Simulation summary

wurtzite MgTe, carriers: holes by a thermal average over PBEsol's bands (fitted to HSE06's, with spin-orbit coupling) -> valence-band conductivity effective mass based on HSE06 bands 1.120 m₀
WSbI in P63mc by r²SCAN+rVV10 -> theoretical band gap 0.85 eV
AcHO in R-3m by HSE06 -> theoretical smallest valence-to-conduction band separation at the same k-point 4.87 eV
cubic Fe2MnSi in No. 225 by r2SCAN -> mean atomic volume 10.8 A^3/atom [observed: volume 10.92 Å³/atom (diffraction)]